Computed values

formula; symmetry; system; theory; remark; theoretical energy gap [eV]; experimental value
KC; Immm; -; B3LYP; -; 4.96; -
Ga6P5As; P-4m2; +1% uniaxial strain along [100], other dimensions held; HSE06@PBE; -; 2.07; -
Ru₂NbTa; Pmmm; -; LAK; -; 0.00; -
NaZnSb (sodium zinc antimonide); P4/nmm; -; r2SCAN+D3(BJ); -; 0.00; -
VNaO₂; R-3m; -; PBE; not the ground state; 0.00; -
rock-salt zinc oxide; Fm-3m; -1% biaxial strain in the (001) plane; GW (G0W0 from PBE); -; 2.14; unstrained ZnO (hexagonal): band gap 3.3 eV (4 K, direct)
BN (boron nitride); Fmm2; -; GW (G0W0 from PBE); -; 4.96; BN (hexagonal, P63/mmc): band gap 5.9 eV (direct)
Ge₂Y₂Te₅; P-3m1; -1.5% uniaxial strain along [1-100], other dimensions held; PBE0@PBE; -; 1.83; -
AlGa₂PAs₂; Imm2; -0.5% biaxial strain in the (001) plane; HSE06@PBE; -; 1.86; -
Bi₂Sb₂Se₃Te₃; Cm; +3.38% shear strain between [001] and [010]; HSE06; doubtful: the step to a band edge, which was taken from another method's bands, may not hold here; 0.00; -
Sn₂ZnGeO₄; Cm; at 4 GPa; HSEsol; -; 1.67; -
VZr₃O₈; Pm-3m; -; HSE03; -; 0.00; -
SnSi4C5; I-4m2; -; LDA; -; 1.07; -
8H-zinc sulfide; -; -; r²SCAN; -; 2.74; band gap 3.83 eV (8H)
SnSSe; R3m; -; rVV10; -; 0.00; SnSSe (alloy, P-3m1): band gap 1.59 eV (nanostructure, diffuse reflectance)
Si₂N₂O (disilicon dinitride oxide); Cmc2₁; +2% uniaxial strain along [100], other dimensions held; BLYP+D3; -; 4.84; -